{"formula": "Ba2TiZrO6", "sg": "P4/mmm", "case": "on the lattice of Ba2HfZrO6", "xc": "DFT (PBEsol)", "shear modulus (Hill average) [GPa]": 89.54, "Young's modulus (Hill average) [GPa]": 217.9, "elastic constant C11 [GPa]": 250.6, "elastic constant C12 [GPa]": 71.24, "elastic constant C13 [GPa]": 69.44}
{"formula": "AuCu3-type YIn3", "sg": "Pm-3m", "xc": "CHGNet 0.3.0 (machine-learned potential)", "shear modulus (Hill average) [GPa]": 5.10, "Young's modulus (Hill average) [GPa]": 14.79, "elastic constant C11 [GPa]": 53.79, "elastic constant C12 [GPa]": 45.45, "elastic constant C44 [GPa]": 5.84, "Poisson's ratio (Hill average)": 0.449}
{"formula": "Fe-Ni compound Fe₇Ni", "sg": "Cmmm", "xc": "EAM (force field)", "shear modulus (Hill average) [GPa]": 72.75, "Young's modulus (Hill average) [GPa]": 190.3, "Poisson's ratio (Hill average)": 0.308, "longitudinal speed of sound in a polycrystal [km/s]": 5.733, "transverse speed of sound in a polycrystal [km/s]": 3.022, "elastic Debye temperature [K]": 442.9}
{"formula": "ordered W₀.₅Mo₀.₅STe", "sg": "P6̄m2", "xc": "DFT (LDA)", "shear modulus (Hill average) [GPa]": 40.10, "Young's modulus (Hill average) [GPa]": 97.47, "elastic constant C11 [GPa]": 179.7, "elastic constant C12 [GPa]": 64.64, "elastic constant C13 [GPa]": 14.48, "elastic constant C33 [GPa]": 60.43}
{"formula": "Al-Co compound Al₅Co₃", "sg": "Im3̄m", "xc": "MACE-MPA-0 (machine-learned potential)", "shear modulus (Hill average) [GPa]": 68.88, "Young's modulus (Hill average) [GPa]": 180.2, "elastic constant C11 [GPa]": 195.1, "elastic constant C12 [GPa]": 137.0, "elastic constant C44 [GPa]": 121.3, "Poisson's ratio (Hill average)": 0.308}
{"formula": "barium lead zirconium oxide (BaPbZr₂O₆)", "sg": "P4/mmm", "xc": "PET-OMat-S+D3(BJ) (machine-learned potential)", "shear modulus (Hill average) [GPa]": 85.18, "Young's modulus (Hill average) [GPa]": 216.6, "elastic constant C11 [GPa]": 297.7, "elastic constant C12 [GPa]": 89.99, "elastic constant C13 [GPa]": 85.65, "elastic constant C33 [GPa]": 304.1}
{"formula": "manganese zirconium oxide (MnZrO₃)", "sg": "R3c", "xc": "rigid-ion Morse (force field)", "shear modulus (Hill average) [GPa]": 93.07, "Young's modulus (Hill average) [GPa]": 237.5, "Poisson's ratio (Hill average)": 0.276, "longitudinal speed of sound in a polycrystal [km/s]": 7.591, "transverse speed of sound in a polycrystal [km/s]": 4.223, "elastic Debye temperature [K]": 605.6}
{"formula": "HfZrSe4", "sg": "I-4m2", "xc": "DFT (r2SCAN)", "shear modulus (Hill average) [GPa]": 30.79, "Young's modulus (Hill average) [GPa]": 75.77, "elastic constant C11 [GPa]": 175.9, "elastic constant C12 [GPa]": 33.15, "elastic constant C13 [GPa]": 17.81}
{"formula": "Zr2MoN3", "sg": "P-3m1", "xc": "PET-OMAD-S (machine-learned potential)", "shear modulus (Hill average) [GPa]": 79.75, "Young's modulus (Hill average) [GPa]": 217.5, "elastic constant C11 [GPa]": 364.9, "elastic constant C12 [GPa]": 248.2, "elastic constant C13 [GPa]": 189.5, "elastic constant C33 [GPa]": 407.3}
{"formula": "brucite H2MgO2", "sg": "P-3m1", "xc": "r2SCAN+rVV10", "shear modulus (Hill average) [GPa]": 45.75, "Young's modulus (Hill average) [GPa]": 109.8, "elastic constant C11 [GPa]": 177.1, "elastic constant C12 [GPa]": 50.39, "elastic constant C13 [GPa]": 16.70, "expt.": "shear modulus 33.4 GPa (Brillouin elastic constants), C11 156.7 GPa (brucite, trigonal, single crystal, 300 K, Brillouin scattering), C12 44.4 GPa (brucite (CdI2-type, trigonal), single crystal, 300 K, Brillouin spectroscopy), C13 12 GPa (brucite, trigonal, single crystal, 300 K, Brillouin scattering)"}
{"formula": "scandium aluminum nitride (ScAl₅N₆)", "sg": "C2/m", "xc": "PET-OMat-S+D3(BJ) (machine-learned potential)", "shear modulus (Hill average) [GPa]": 189.8, "Young's modulus (Hill average) [GPa]": 460.1, "Poisson's ratio (Hill average)": 0.212, "longitudinal speed of sound in a polycrystal [km/s]": 11.15, "transverse speed of sound in a polycrystal [km/s]": 6.741, "elastic Debye temperature [K]": 1077}
{"formula": "CuPt-ordered GaP₀.₅As₀.₅", "xc": "PET-MAD-S 1.6 (machine-learned potential)", "shear modulus (Hill average) [GPa]": 44.58, "Young's modulus (Hill average) [GPa]": 110.2, "elastic constant C11 [GPa]": 137.2, "elastic constant C12 [GPa]": 39.81, "elastic constant C13 [GPa]": 31.43, "elastic constant C33 [GPa]": 147.2}
{"formula": "GdFe2Ge2", "sg": "I4/mmm", "xc": "PET-OMat-S (machine-learned potential)", "shear modulus (Hill average) [GPa]": 52.20, "Young's modulus (Hill average) [GPa]": 134.4, "elastic constant C11 [GPa]": 184.7, "elastic constant C12 [GPa]": 57.41, "elastic constant C13 [GPa]": 86.45, "elastic constant C33 [GPa]": 123.9}
{"formula": "beta-N₄Si₃", "xc": "DFT (PBEsol)", "shear modulus (Hill average) [GPa]": 117.9, "Young's modulus (Hill average) [GPa]": 304.3, "elastic constant C11 [GPa]": 407.5, "elastic constant C12 [GPa]": 190.4, "elastic constant C13 [GPa]": 113.5, "expt.": "shear modulus 126 GPa (β, ceramic, isotropic polycrystal), Young's modulus 317 GPa (ceramic, hot-pressed, MgO additive), C11 438 GPa (β, ceramic, single-crystal constants from X-ray elastic constants via Kröner model, gas-pressure sintered, X-ray diffraction sin²ψ), C12 195 GPa (single crystal, Brillouin scattering), C13 120 GPa (β)"}
{"formula": "Co-Fe-Pt-Ni compound CoFe₂Pt₄Ni₅", "sg": "Pmm2", "xc": "MACE-MPA-0 (machine-learned potential)", "shear modulus (Hill average) [GPa]": 93.72, "Young's modulus (Hill average) [GPa]": 245.6}
{"formula": "Sc2GaAlO6", "sg": "R3", "xc": "MACE-MPA-0 (machine-learned potential)", "shear modulus (Hill average) [GPa]": 87.38, "Young's modulus (Hill average) [GPa]": 224.7, "elastic constant C11 [GPa]": 336.1, "elastic constant C12 [GPa]": 156.0, "elastic constant C13 [GPa]": 97.03, "elastic constant C33 [GPa]": 240.9}
{"formula": "ordered InGa₀.₅Al₀.₅O₃", "sg": "Cm", "xc": "MACE-MPA-0 (machine-learned potential)", "shear modulus (Hill average) [GPa]": 40.36, "Young's modulus (Hill average) [GPa]": 110.8}
{"formula": "L12 LaSn3", "sg": "Pm-3m", "xc": "DFT (PBEsol)", "shear modulus (Hill average) [GPa]": 33.16, "Young's modulus (Hill average) [GPa]": 84.88, "elastic constant C11 [GPa]": 94.85, "elastic constant C12 [GPa]": 48.97, "elastic constant C44 [GPa]": 42.44, "Poisson's ratio (Hill average)": 0.280, "expt.": "Young's modulus 64 GPa (nanoindentation), C11 70.5 GPa (295 K, inelastic neutron scattering), C12 42 GPa (295 K, inelastic neutron scattering), C44 33.5 GPa (295 K, inelastic neutron scattering)"}
{"formula": "ordered Mg₂Ge₀.₅Si₀.₅O₄", "sg": "P3m1", "xc": "SevenNet-l3i5 (machine-learned potential)", "shear modulus (Hill average) [GPa]": 59.92, "Young's modulus (Hill average) [GPa]": 152.5, "elastic constant C11 [GPa]": 163.5, "elastic constant C12 [GPa]": 75.30, "elastic constant C13 [GPa]": 60.70, "elastic constant C33 [GPa]": 314.8}
{"formula": "lead zinc selenide (PbZn₄Se₅)", "sg": "Imm2", "xc": "MACE-MPA-0 (machine-learned potential)", "shear modulus (Hill average) [GPa]": 10.01, "Young's modulus (Hill average) [GPa]": 28.01, "Poisson's ratio (Hill average)": 0.400, "longitudinal speed of sound in a polycrystal [km/s]": 3.319, "transverse speed of sound in a polycrystal [km/s]": 1.357, "elastic Debye temperature [K]": 153.6}
{"formula": "C₂GePb₃", "sg": "P2₁", "xc": "PET-MAD-S 1.6 (machine-learned potential)", "shear modulus (Hill average) [GPa]": 33.57, "Young's modulus (Hill average) [GPa]": 85.72, "Poisson's ratio (Hill average)": 0.277, "longitudinal speed of sound in a polycrystal [km/s]": 3.526, "transverse speed of sound in a polycrystal [km/s]": 1.959, "elastic Debye temperature [K]": 229.3}
{"formula": "rhombohedral FLaO", "xc": "PET-OMAD-S+D3(BJ) (machine-learned potential)", "shear modulus (Hill average) [GPa]": 84.90, "Young's modulus (Hill average) [GPa]": 205.8, "elastic constant C11 [GPa]": 262.6, "elastic constant C12 [GPa]": 4.87, "elastic constant C13 [GPa]": 87.53, "elastic constant C33 [GPa]": 188.5}
{"formula": "B1 MgO", "xc": "DFT (PBEsol)", "shear modulus (Hill average) [GPa]": 127.6, "Young's modulus (Hill average) [GPa]": 302.8, "energy relative to the wurtzite structure [meV/atom]": -118.5, "Poisson's ratio (Hill average)": 0.187, "longitudinal speed of sound in a polycrystal [km/s]": 9.608, "expt.": "shear modulus 130 GPa (rock salt, 293 K), Young's modulus 300 GPa (cubic, polycrystal, 293 K), Poisson's ratio 0.182 (rock salt, 298 K, Hill average of single-crystal elastic constants, ultrasonic pulse), longitudinal speed of sound 9.7 km/s (rock salt, polycrystal)"}
{"formula": "strontium silicide (SrSi₂)", "sg": "P4₁32", "xc": "DFT (r2SCAN)", "shear modulus (Hill average) [GPa]": 35.14, "Young's modulus (Hill average) [GPa]": 88.99, "energy relative to the P4332 structure [meV/atom]": 0.00, "Poisson's ratio (Hill average)": 0.266, "longitudinal speed of sound in a polycrystal [km/s]": 5.686, "transverse speed of sound in a polycrystal [km/s]": 3.209}
{"formula": "InGa3AlN5", "sg": "R3m", "xc": "PET-OMat-S (machine-learned potential)", "shear modulus (Hill average) [GPa]": 93.37, "Young's modulus (Hill average) [GPa]": 233.8, "Poisson's ratio (Hill average)": 0.252, "Vickers hardness (empirical estimate) [GPa]": 14.10, "longitudinal speed of sound in a polycrystal [km/s]": 7.054, "transverse speed of sound in a polycrystal [km/s]": 4.061}
{"formula": "α-quartz GeO₂", "xc": "PET-OMat-S (machine-learned potential)", "shear modulus (Hill average) [GPa]": 27.57, "Young's modulus (Hill average) [GPa]": 66.46, "elastic constant C11 [GPa]": 60.93, "elastic constant C12 [GPa]": 18.31, "elastic constant C13 [GPa]": 23.19, "elastic constant C33 [GPa]": 96.18, "expt.": "C11 64 GPa (single crystal, Brillouin scattering), C12 22 GPa (single crystal, Brillouin scattering), C13 32 GPa (single crystal, Brillouin scattering), C33 118 GPa (single crystal, Brillouin scattering); GeO2 (amorphous): Young's modulus 43.1 GPa; GeO2 (tetragonal, P42/mnm): shear modulus 150 GPa"}
{"formula": "ordered BiSbSe₀.₅Te₂.₅", "sg": "R3m", "xc": "MACE-MPA-0+D3(BJ) (machine-learned potential)", "shear modulus (Hill average) [GPa]": 18.28, "Young's modulus (Hill average) [GPa]": 47.18, "elastic constant C11 [GPa]": 69.14, "elastic constant C12 [GPa]": 22.98, "elastic constant C13 [GPa]": 28.49, "elastic constant C33 [GPa]": 45.13}
{"formula": "Sc2BiFeO6", "sg": "Cm", "xc": "PET-OMat-S (machine-learned potential)", "shear modulus (Hill average) [GPa]": 23.58, "Young's modulus (Hill average) [GPa]": 61.68, "Poisson's ratio (Hill average)": 0.308, "longitudinal speed of sound in a polycrystal [km/s]": 4.518, "transverse speed of sound in a polycrystal [km/s]": 2.380, "elastic Debye temperature [K]": 302.4}
{"formula": "half-Heusler AsLiZn", "sg": "F4̄3m", "xc": "PBEsol+D3", "shear modulus (Hill average) [GPa]": 43.94, "Young's modulus (Hill average) [GPa]": 106.7, "elastic constant C11 [GPa]": 108.6, "elastic constant C12 [GPa]": 39.01, "elastic constant C44 [GPa]": 51.34}
{"formula": "InGaSe2", "sg": "R3m", "xc": "rev-vdW-DF2", "shear modulus (Hill average) [GPa]": 16.19, "Young's modulus (Hill average) [GPa]": 40.51, "elastic constant C11 [GPa]": 72.21, "elastic constant C12 [GPa]": 20.59, "elastic constant C13 [GPa]": 11.51}
{"formula": "HfN₃P", "sg": "Amm2", "xc": "DFT (PBEsol)", "shear modulus (Hill average) [GPa]": 65.11, "Young's modulus (Hill average) [GPa]": 173.9, "Poisson's ratio (Hill average)": 0.335, "longitudinal speed of sound in a polycrystal [km/s]": 6.705, "transverse speed of sound in a polycrystal [km/s]": 3.338}
{"formula": "lanthanum zinc silicide (LaZn₂Si₂)", "sg": "Imm2", "xc": "PET-MAD-S 1.6 (machine-learned potential)", "shear modulus (Hill average) [GPa]": 40.62, "Young's modulus (Hill average) [GPa]": 105.4}